Compound, Symmetry, System, Functional, Remark, Result, measured
ordered WS0.5Se1.5, "P3m1, #156", "point defect Cl_Se (site 2 of 3), 1 out of 12", hybrid DFT (HSE06), doubtful: the cell may not be fully relaxed, calculated widest gap near the Fermi level 0.605 eV; net spin moment of the cell 1 μB; largest spin moment on one atom 0.183 μB, -
CaIrO3-type MgGeO3, -, -, HSE06@PBE, -, calculated widest gap near the Fermi level 4.522 eV; calculated gap between filled and empty levels 4.522 eV, "MgGeO3 (Pbca): optical gap = 5.68 eV (polycrystal, 295 K, diffuse reflectance)"